crystal	space group	system	lab value	method	remark	result
Sn₄S₂SeTe	Pmmm, #47	-	-	DFT (LDA)	-	average volume per atom 25.7 Å³ per atom
CdSCl	P21/m	-	-	PBE+D3(BJ)	-	lowest zone-centre optic mode frequency (negative when imaginary) -247.1 cm⁻¹
NaLiAl₂O₄	Pc, #7	-	-	TPSS	-	calculated bandgap 4.19 eV
YTaO₄	P4̄m2, #115	-	YTaO4 (C2/c): band gap 5.0 eV (transmittance)	HSE06@PBE	-	calculated minimum direct energy gap 4.743 eV
MgZnHfSnO₆	R3, #146	-1.2% uniaxial strain along [0001]	-	DFT (r2SCAN)	-	strain energy per atom 1.204 meV atom⁻¹; axial stress under uniaxial loading (tensile positive) -2.588 GPa
TiWAl2	Pmmm	-	-	rev-vdW-DF2	-	calculated bandgap 0.00 eV
MnCrGa₂	Fm3̄m, #225	-	-	MACE-MPA-0 (machine-learned potential)	-	average volume per atom 14.2 Å³ per atom
Al₄Sb₃N	P4̄3m, #215	on the lattice of Ga4Sb3N	-	DFT-PBEsol	without LO-TO splitting	highest-frequency Γ mode without LO–TO splitting 467 cm⁻¹